Computed values

ordered Sn0.5Ge0.5 (space group No. 166), ε_[11-20] = +2.25%, uniaxial
functional: GFN1-xTB (tight binding)
volume: 28.6 Å³ per atom

InGa2As3 (space group No. 119)
functional: DFT (PBEsol)
volume: 24.5 Å³ per atom

Pb4Sn2P2O13 (space group No. 44)
functional: DFT (PBEsol)
hole mass (harmonic mean over directions): 0.859 m_e

LaPrCl6 (space group No. 174), ε_biax = +2.4% in the (0001) plane, all other strains zero
functional: HSE06 hybrid DFT
net magnetic moment: 0.25 μB per atom

NaNbS2 (space group No. 194), under biaxial strain of +1.5% in the (11-20) plane
functional: CHGNet 0.3.0 (machine-learned potential)
volume: 18.4 Å³ per atom
measured: unstrained NaNbS2 (P63/mmc): volume 17.81 Å³/atom (diffraction)

Al3Ta3N8 (space group No. 6)
functional: DFT (PBEsol)
formation energy: -1.04 eV per atom

NaLuZr2O6 (space group No. 225), lattice fixed to that of NaLaZr2O6
functional: DFT (PBE)
mean distance to the nearest neighbour: 2.243 Å
mean distance from the Lu site to its 12 nearest neighbours: 2.929 Å

SrSnZr2O6 (space group No. 123)
functional: DFT (PBEsol)
volume: 14.1 Å³ per atom

TlPbCl2Br (space group No. 51), 1.5 GPa
functional: DFT-LDA
calculated band gap: 1.46 eV

B4N3P (space group No. 44)
functional: PBE+D3(BJ)
remark: doubtful
hole mass (harmonic mean over directions): 0.436 m_e

Ti2MoNbRu4 (space group No. 47), ε_biax = -3.6% in the (100) plane, all other strains zero
functional: DFT (PBE)
mean distance to the nearest neighbour: 2.596 Å
shortest distance from Nb to its first shell of neighbours: 2.694 Å
longest distance from Nb to its first shell of neighbours: 3.135 Å

TiSn3S8 (space group No. 6)
functional: PBE+D3(BJ)
calculated band gap: 0.00 eV

TiCrI6 (space group No. 146)
functional: LAK
largest spin moment on one atom: 3.296 μB

kesterite Cu2ZnSnSe4 (space group No. 82)
functional: DFT (PBEsol)
volume: 23.4 Å³ per atom
measured: Cu2ZnSnSe4 (I-42m): volume 22.93 Å³/atom (diffraction)

Sr2BN2Br (space group No. 166), under biaxial strain of -3% in the (0001) plane
functional: DFT (PBEsol)
energy relative to the unstrained cell: 12.10 meV/atom
mean in-plane stress, positive in tension: -3.045 GPa

HfZrS2TeSe (space group No. 6), under biaxial strain of -1.2% in the (001) plane
functional: HSE06 hybrid DFT
calculated band gap: 0.00 eV

Pb2ZrTaO6 (space group No. 123), under biaxial strain of -2.25% in the (001) plane
functional: r2SCAN meta-GGA
density of states within about 0.2 eV of the Fermi level: 0.427 states/eV per atom
energy relative to the unstrained cell: 18.44 meV/atom
mean in-plane stress, positive in tension: -9.559 GPa

Ga2Sb2PAs3 (space group No. 8)
functional: PET-OMat-S (machine-learned potential)
shear modulus (Hill average): 26.52 GPa
Young's modulus (Hill average): 66.64 GPa
Poisson's ratio (Hill average): 0.257
longitudinal speed of sound in a polycrystal: 3.932 km/s
transverse speed of sound in a polycrystal: 2.250 km/s
elastic Debye temperature: 253.5 K

BiInN2 (space group No. 166)
functional: SCAN
remark: doubtful: it includes the strain energy of another functional's geometry
formation energy: 0.59 eV per atom

HfZrN2Br2, ultrathin sheet, uniaxially strained in-plane by +6%, normal to a shortest lattice vector, remaining dimensions unchanged
functional: DFT (PBEsol)
mean electron effective mass: 0.65 electron masses

Sr2RuNbO6 (space group I4/m), -0.8% biaxial strain in the (001) plane
functional: DFT (PBEsol)
density of states within about 0.2 eV of the Fermi level: 0.333 states/eV per atom
spin polarisation near the Fermi level: -72.71 %
largest spin moment on one atom: 0.747 μB
energy relative to the unstrained cell: 1.752 meV/atom
mean in-plane stress, positive in tension: -2.751 GPa

Pb2ZrTiO6 (space group Fm-3m)
functional: MACE-MPA-0 (machine-learned potential)
formation energy: -2.49 eV per atom

TbCrB4 (space group Pbam)
functional: DFT (PBE)
lattice constant a: 5.945 Å
lattice constant b: 11.49 Å
lattice constant c: 3.455 Å

K2AgNiF6 (space group No. 225)
functional: DFT (PBE)
density of states within about 0.2 eV of the Fermi level: 0.164 states/eV per atom
spin polarisation near the Fermi level: 99.61 %
largest spin moment on one atom: 1.075 μB